Calculated properties

formula, space group, case, experimental value, theory, remark, result
Mg4Au3Sb, #139, -, -, DFT (PBEsol), -, D_calc 8.971 g/cm3; ⟨dNN⟩ 2.833 Å; a-axis length 4.801 Å; unit-cell parameter c 13.01 Å; mean Mg-site bond distance (CN = 14) 3.092 Å
Sr2Au2Bi, #71, -, -, r2SCAN meta-GGA, -, D_calc 9.027 g/cm3; ⟨dNN⟩ 3.032 Å; a-axis length 4.785 Å; cell length b 6.848 Å; unit-cell parameter c 8.738 Å; minimum distance from Au to any other atom 2.759 Å
FeO (ferrous oxide), #194, -, "FeO (wüstite, Fm-3m): density = 5.7 g/cm³", DFT (PBEsol), doubtful, D_calc 5.374 g/cm3; a-axis length 3.482 Å; mean Fe-site bond distance (CN = 4) 2.036 Å
half-Heusler TiNiSn, F-43m, -, "density = 7.14 g/cm³ (AgAsMg type, powder, X-ray density), a = 5.931 Å (half-Heusler, synchrotron powder XRD)", DFT (PBEsol), -, D_calc 7.402 g/cm3; ⟨dNN⟩ 2.541 Å; a-axis length 5.869 Å; mean Ti-site bond distance (CN = 4) 2.541 Å
YbCo2O4, #10, -, -, r2SCAN meta-GGA, -, D_calc 7.262 g/cm3; ⟨dNN⟩ 1.875 Å; unit-cell parameter c 8.415 Å; β (conventional cell) 102.9 degrees; mean Co-site bond distance (CN = 5) 1.948 Å
Cu6In2SnSb, #25, -, -, r2SCAN meta-GGA, -, D_calc 8.260 g/cm3; ⟨dNN⟩ 2.550 Å; a-axis length 4.341 Å; cell length b 5.245 Å; unit-cell parameter c 7.517 Å; mean Cu-site bond distance (CN = 11) 2.767 Å
LaZn3O4, Pm-3n, -, -, r2SCAN meta-GGA, -, D_calc 6.579 g/cm3; ⟨dNN⟩ 2.131 Å; a-axis length 5.862 Å; mean Zn-site bond distance (CN = 4) 2.073 Å
Ti2Rh3, #71, -, -, DFT (PBEsol), -, D_calc 9.334 g/cm3; ⟨dNN⟩ 2.551 Å; a-axis length 3.084 Å; cell length b 3.128 Å; unit-cell parameter c 14.92 Å; mean Ti-site bond distance (CN = 12) 2.771 Å
In2B2Al3As7, #160, -, -, r2SCAN meta-GGA, -, D_calc 4.649 g/cm3; ⟨dNN⟩ 2.330 Å; a-axis length 3.935 Å; unit-cell parameter c 68.45 Å; mean B-site bond distance (CN = 4) 2.287 Å
L12 Ni3Pt, #221, -, a = 3.67 Å (cP4), DFT (PBEsol), -, D_calc 13.22 g/cm3; ⟨dNN⟩ 2.545 Å; a-axis length 3.599 Å; mean Pt-site bond distance (CN = 12) 2.545 Å
AlB4N3As2, R3m, -, -, r2SCAN meta-GGA, -, D_calc 4.336 g/cm3; ⟨dNN⟩ 1.688 Å; a-axis length 3.043 Å; unit-cell parameter c 37.54 Å; N-site bond distance averaged over the first neighbor shell 1.736 Å
Pb2STe, Cmmm, -, -, HSE06 hybrid DFT, -, D_calc 7.830 g/cm3; ⟨dNN⟩ 3.043 Å; a-axis length 8.795 Å; cell length b 12.54 Å; unit-cell parameter c 8.827 Å
GeSb (germanium antimonide), #53, -, -, r2SCAN meta-GGA, -, D_calc 6.661 g/cm3; ⟨dNN⟩ 2.833 Å; a-axis length 5.589 Å; cell length b 21.95 Å; unit-cell parameter c 3.161 Å; mean Ge-site bond distance (CN = 6) 2.828 Å
Y2Co4Si3P, #99, spins alternating (101) planes, -, DFT (PBEsol), -, D_calc 6.299 g/cm3; ⟨dNN⟩ 2.379 Å
Ga (gallium), #225, -, "Ga (face-centred orthorhombic, Cmce): density = 5.91 g/cm³ (293 K)", r2SCAN meta-GGA, -, D_calc 6.531 g/cm3; ⟨dNN⟩ 2.927 Å; a-axis length 4.139 Å; minimum distance from Ga to any other atom 2.927 Å
Ir2NiCu2Al5, Cm, -, -, r2SCAN meta-GGA, -, D_calc 8.223 g/cm3; ⟨dNN⟩ 2.453 Å; a-axis length 11.96 Å; cell length b 4.141 Å; unit-cell parameter c 6.880 Å; β (conventional cell) 123.3 degrees